Calculated properties

We ran r2SCAN, of the electrons alone, at long wavelengths on tetragonal CuInGeS4 [I-4] and found that its birefringence is 0.083 and its refractive index is 2.668.
When rhombohedral LaGaO3 is calculated with HSE, the calculated least direct gap is 5.60 eV. In experiments on LaGaO3 (Pnma), the band gap is 4.4 eV.
We ran r²SCAN on orthorhombic Tl2CaO4 [Cmcm] (remark: without LO-TO splitting) and found that its top optical phonon is 561 cm⁻¹.
When orthorhombic LaRuGeSi [Cmcm] is calculated with r²SCAN, the bulk modulus is 110 GPa, the shear modulus is 67 GPa and the Young's modulus is 167 GPa.